Computed values

We ran GGA-PBEsol on Mg2RuRhNi4C2 (I4/mmm) and found that its volume per atom is 11.4 Å³/atom. When ordered CsCl0.5Br0.5 (P4mm) is calculated with GGA-PBE, the K_0 is 14 GPa. As measured, unstrained SiO2 (P3221) has a volume of 12.56 Å³/atom (diffraction). When SiO2 (C2) (-1% strain applied along the [010] axis) is calculated with optB88-vdW, the volume per atom is 17.0 Å³/atom. We ran GGA-PBE on Fe2Co4InSb (R-3m) and found that its K_0 is 156 GPa. We ran LDA on YSc2AlN4 (P4/mmm) and found that its volume per atom is 11.3 Å³/atom. We ran GGA-PBE on TiSiO4 (P2) (+1% biaxial strain in the (010) plane) and found that its maximum first-shell Si–neighbour separation r_max is 1.638 Å and its out-of-plane strain ε_⊥ for the (010) orientation is -0.290 %. We ran GGA-PBE on PtSi (P213) (remark: without LO-TO splitting) and found that its highest Γ-point phonon frequency is 289 cm-1. We ran GGA-PBE on InGaAl2P4 (P-42m) and found that its density is 3.400 g/cm³, its mean nearest-neighbour distance is 2.414 Å, its cell length a is 5.622 Å, its lattice parameter c is 5.600 Å and its mean bond length between the P site and its 4 nearest neighbours is 2.433 Å. When KErH2 (P-3m1) is calculated with MACE-MPA-0 (machine-learned potential), the volume per atom is 21.6 Å³/atom. When LiFeAs (P4/nmm) (+0.5% strain applied along the [001] axis) is calculated with rev-vdW-DF2, the DOS near E_F (about ±0.2 eV) is 0.621 states/eV per atom, the spin polarization around the Fermi energy is -36.43 % and the largest on-site spin moment is 0.316 μ_B. When YAlN2 (C2/m) is calculated with HSEsol, the theoretical bandgap is 1.40 eV. We ran PET-OMAD-S (machine-learned potential) on ordered Sn0.5Ge0.25Si0.25 (P3m1) (+3% strain applied along the [0001] axis) and found that its volume per atom is 27.9 Å³/atom.